Simulation summary

1. Nb₆V₅Ni (space group Immm, No. 71): hybrid DFT (HSE06) calculated band gap 0.0 eV
2. CsICl6 (space group R-3), -4.5% biaxial strain in the (0001) plane: DFT (r2SCAN) median optical excitation energy 4.928 eV, mean in-plane stress σ∥ (positive = tensile) -1.596 GPa
3. Sr₂CaGa₂As₄ (space group C2/m, No. 12): HSE12s calculated direct band gap 0.440 eV
4. SrGeH₆ (space group R-3m, No. 166): DFT (r2SCAN) volume per atom 10 Å3/atom
5. LaKSeTe (space group R3m, No. 160): DFT (r2SCAN) volume per atom 36 Å3/atom
6. C₂₄H₁₀F₂₄N₁₀Rh₂ (space group P-1, No. 2): DFT-LDA (remark: doubtful: it includes the strain energy of another functional's geometry) formation enthalpy -0.9 eV per atom
7. Ti₂CuAl₂ (space group R3m, No. 160), -1% uniaxial strain along [0001]: DFT (r2SCAN) volume per atom 16 Å3/atom
8. rosiaite-type NiSb2O6 (space group P-31m): DFT (PBEsol) B0 147 GPa
9. GaAlSe₃ (space group Cmc2₁, No. 36), +2.4% biaxial strain in the (010) plane, other dimensions held: rev-vdW-DF2 electron band mass 0.12 m_e
10. InGaSTe (space group Ima2), at 4.5 GPa: LAK volume per atom 26 Å3/atom
11. Sn2PtS6 (space group C2/m): rev-vdW-DF2 electron band mass 0.44 m_e
12. CuAgIrBr₆ (space group R3, No. 146), -2.4% biaxial strain in the (0001) plane: r2SCAN+D3(BJ) magnetic moment 0.1 μB per atom
13. BaSrHfS4 (space group Cmmm), +0.5% biaxial strain in the (001) plane: DFT (r2SCAN) volume per atom 27 Å3/atom
14. Li₃MgCr₂Pd₁₈ (space group I4mm, No. 107): SevenNet-0 (machine-learned potential) (remark: not the ground state) B0 134 GPa
15. Sc2GaAl3 (space group R-3m): DFT (PBEsol) calculated band gap 0.0 eV
16. C₁₀H₅Cl₂NO₂ (space group P-1, No. 2), at 2 GPa: DFT-LDA (remark: doubtful) hole effective mass (harmonic mean over directions) 4.435 m_e
17. KHgTlCl₆ (space group P312, No. 149): DFT (PBEsol) (remark: without LO-TO splitting) highest optical phonon frequency at Γ 242 1/cm
18. GeSiCSn (space group I2₁2₁2₁, No. 24), -1% uniaxial strain along [010]: hybrid DFT (HSE06) volume per atom 18 Å3/atom
19. K₂NaLaF₆ (space group P4/mcc, No. 124): hybrid DFT (HSE06) formation enthalpy -3.3 eV per atom
20. super-tetragonal BiFeO₃, +1.5% uniaxial strain along [100]: rev-vdW-DF2 calculated band gap 0.5 eV
21. SiO₂ (space group P2₁, No. 4): DFT (PBEsol) Voigt–Reuss–Hill shear modulus 25.72 GPa, aggregate Young's modulus Y (VRH) 51.80 GPa, Poisson's ratio (Voigt–Reuss–Hill average) 0.007, longitudinal wave velocity of the polycrystalline aggregate 4.901 km s⁻¹, speed of sound (shear waves, polycrystal) 3.453 km s⁻¹; vs measured: SiO2 (amorphous): transverse speed of sound 3.76 km/s; SiO2 (amorphous, fused quartz): shear modulus 31 GPa (293 K), Young's modulus 70 GPa; SiO2 (amorphous, vitreous): Poisson's ratio 0.17 (298 K); SiO2 (quartz, P3121): longitudinal speed of sound 6.05 km/s
22. Fe₂Pt₃Pd₇ (space group C2/m, No. 12), +5.4% shear strain between [010] and [100]: mTASK DOS within ~0.4 eV of EF 0.722 states/eV per atom, spin polarisation of the electronic states near the Fermi level -27.84 %, highest spin moment of any atom 3.716 μB
23. TaCo (space group R-3m, No. 166): hybrid DFT (HSE06) (remark: doubtful) formation enthalpy 0.1 eV per atom
24. SrCd2Sn2 (space group P21/m): DFT (r2SCAN) average first-shell bond length around the Cd site 2.967 Å
25. YMnRuGe2 (space group I-4m2): MACE-MPA-0 (machine-learned potential) (remark: without LO-TO splitting) highest optical phonon frequency at Γ 249 1/cm
26. AuGaClBr₃ (space group P1, No. 1): DFT (PBEsol) minimum optical phonon frequency ω_min at the Γ point (imaginary modes negative) 22.90 1/cm, mean clamped-ion dielectric constant 3.352, isotropically averaged refractive index n(λ → ∞) 1.831
27. Ca₃SiO (space group Pnma, No. 62), at 4.5 GPa: hybrid DFT (HSE06) calculated band gap 0.5 eV; vs measured: Ca3SiO (Pnma) at ambient pressure: band gap 0.87 eV (powder, diffuse reflectance)
28. WCo₂Ni (space group P4/mmm, No. 123), +1.2% uniaxial strain along [001]: r2SCAN+rVV10 mean Fermi velocity ⟨vF⟩ 2.475 10⁵ m/s
29. Pb₄SnSe₃Te₂ (space group I4mm, No. 107), -1% biaxial strain in the (001) plane: hybrid DFT (HSE06) ε⊥ (normal to the (001) plane) 0.384 %
30. In2Ga3AlAs6 (space group C222): PET-MAD-S 1.6 (machine-learned potential) volume per atom 25 Å3/atom
31. Pb5Se3Te2 (space group R-3m): DFT (PBEsol) (remark: doubtful) hole effective mass (harmonic mean over directions) 0.103 m_e
32. fluorite-type GeO₂: MACE-MPA-0 (machine-learned potential) (remark: doubtful: it includes the strain energy of another functional's geometry) formation enthalpy -1.2 eV per atom; vs measured: GeO2 (quartz type, P3121): formation enthalpy -131.7 kcal/mol